Simulation summary

We ran r2SCAN on the (0001) surface of SnGeTeSe (P63mc) and found that its specific surface energy is 0.04 J m-2.
We ran r²SCAN+rVV10 on a neutral Te vacancy in Y5GaTe5 (C2/m) and found that its vacancy-induced change in total magnetic moment is 0.00 μ_B.
We ran r²SCAN+rVV10 on SnIrTe (P2_1/c) and found that its enthalpy of formation is -0.41 eV atom⁻¹.
When KBiTe2(100) (Fd-3m) is calculated with r2SCAN, the E_vac − E_VBM is 4.83 eV.
We ran r2SCAN on Hf6Cd4Tl2N3(001) (C2/m) and found that its electron work function is 4.28 eV.
We ran r²SCAN+D4 on TaSe2 (Pmma) and found that its modulus of rigidity (G) is 18 GPa and its tensile modulus is 44 GPa.
We ran r2SCAN on SrSc5Ru4 (P4/nmm) and found that its E_surf for the lowest-energy termination of the most easily formed face is 0.35 J m-2 and its work function Φ for the most stable facet and termination is 2.48 eV.
We ran r²SCAN+U on La7Cu16AuO32 (P1) and found that its maximum local magnetic moment is 0.65 μ_B.
We ran r²SCAN+rVV10 on Ga4Al5Sb9 (I-4m2) and found that its incompressibility is 57 GPa.
We ran r2SCAN on Cs3PS4(011) (Pnma) and found that its specific surface energy is 0.21 J m-2.
We ran r²SCAN+rVV10 on SeO2 (P42/mbc) and found that its E_ST (hole) is 0.39 eV and its energy of the self-trapped hole level above the valence band maximum is 1.60 eV.
We ran r²SCAN+rVV10 on a neutral vacant Ag site in Ag2HgGeSe2S2 (C2) and found that its vacancy-induced change in total magnetic moment is 0.00 μ_B.
When ZnSnSbP(11-1) (Cc) is calculated with r²SCAN+rVV10, the specific surface energy is 0.74 J m-2.
When the (111) surface of purple plague (AuAl2) (Fm-3m) is calculated with r2SCAN, the electron work function is 4.50 eV.
We ran r2SCAN on Ni3GeSi5 (Cmce) and found that its mass per unit volume is 5.43 g/cm^3, its E_compound − E_competing phases is 56 meV per atom, its cohesive energy (E_coh) is 4.86 eV atom⁻¹ and its density of states at the Fermi level is 0.28 per eV per atom.
We ran r²SCAN+U+rVV10 on CuCrO4 (P-1) and found that its enthalpy of formation is -1.30 eV atom⁻¹.
We ran an estimate of Ce³⁺'s light (r²SCAN+U ΔSCF and a learned potential's force constants) on Sr2Si5N8 (Pnma) and found that its estimated Stokes shift for trivalent cerium is 0.37 eV and its estimated FWHM of each of the two Ce³⁺ emission bands at 300 K is 248 meV.
We ran r2SCAN on Co4Ni5Al(010) (Cmmm) and found that its specific surface energy is 2.37 J m-2.
When Hf2Sn4Ta2O13 (P1) is calculated with HSE06, the calculated direct gap E_g^dir is 2.62 eV and the calculated E_g^SOC is 2.22 eV.
We ran BEEF-vdW, on RPBE's structures on the (001) surface of Mo2GeB2 (Pmmn) (slab: large) (remark: relaxed again to a c axis 17% longer than its try's) and found that its E_ads of CO (BEEF-vdW) is -0.06 eV.
We ran PBE0 on Sr16Hf7TeO32 (Pm) (NSP calculation) and found that its average volume per atom is 15.4 A^3/atom.
We ran r2SCAN on RaWS4 (P4/nbm) and found that its average volume per atom is 33.5 A^3/atom.
When Cd6GeTe8 (F-43m) is calculated with r²SCAN+rVV10, the magnetic moment is 0.00 μB per atom.
We ran r2SCAN on Tl4RhRu3O14 (Pmma) and found that its modulus of rigidity (G) is 79 GPa and its tensile modulus is 207 GPa.